orthorhombic calcium titanium oxide CaTiO3 in Amm2 was studied in PBEsol, where its average high-frequency dielectric constant equals 5.745 and its zero-frequency electronic refractive index (directional average) equals 2.397. When CaTiO3 (Pnma) is measured, the electronic permittivity is 5.7 (single crystal, infrared reflectivity fit). When CaTiO3 (perovskite, orthorhombic, Pnma) is measured, the refractive index is 2.38 (at 589 nm).
cubic HfSiO4 in F-43m was studied in PBEsol, where its average high-frequency dielectric constant equals 2.235. In experiments on HfSiO4 (phase not stated), the electronic permittivity is 3.8.
Within r2SCAN, tetragonal Li3SbO4 in I4/mmm is found to have an average high-frequency dielectric constant of 3.760, a zero-frequency electronic refractive index (directional average) of 1.939 and a birefringence (ne − no) of -0.028.
Within r²SCAN+D3(BJ), Li2PdO2 in Immm (+3% biaxial strain in the (100) plane) is found to have an average high-frequency dielectric constant of 4.755.
Within PBEsol, trigonal InAlPAs in P3m1 ((0001) plane strained biaxially by -1%) (remark: doubtful) is found to have an average high-frequency dielectric constant of 10.07.
rh-In2O3 was studied in PBEsol (remark: doubtful), where its average high-frequency dielectric constant equals 5.152 and its zero-frequency electronic refractive index (directional average) equals 2.270. As measured, In2O3 (Ia-3) has an electronic permittivity of 3.95 and a refractive index of 1.958.
tetragonal Hf3GeO8 in P-4m2 (with the lattice vectors of Hf3ZrO8) was studied in PBEsol (remark: doubtful), where its average high-frequency dielectric constant equals 5.976 and its zero-frequency electronic refractive index (directional average) equals 2.445.
ScCu2InO4 in C2/m (+2% uniaxial strain along [001]) was studied in PBEsol (remark: doubtful), where its average high-frequency dielectric constant equals 5.706 and its zero-frequency electronic refractive index (directional average) equals 2.389.
beta-H2CdO2 (-1% [0001] uniaxial strain) was studied in LDA, where its average high-frequency dielectric constant equals 3.730, its zero-frequency electronic refractive index (directional average) equals 1.931, its birefringence (ne − no) equals -0.231 and its lowest zone-center optical phonon frequency (negative if imaginary) equals 256.0 1/cm. As measured, unstrained H2CdO2 (P-3m1) has a refractive index of 1.7 (at 589 nm, least principal value).
Within LDA, trigonal gallium scandium indium nitride GaScInN3 in P3m1 is found to have an average high-frequency dielectric constant of 9.985 and a zero-frequency electronic refractive index (directional average) of 3.160.
triclinic Sc8InGaAl2N12 in P-1 ((001) plane strained biaxially by -4.5%) was studied in r2SCAN (remark: doubtful), where its average high-frequency dielectric constant equals 8.453 and its zero-frequency electronic refractive index (directional average) equals 2.907.
Within PBEsol, orthorhombic indium aluminum arsenide InAl2As3 in Imm2 (remark: doubtful) is found to have an average high-frequency dielectric constant of 11.02 and a zero-frequency electronic refractive index (directional average) of 3.320.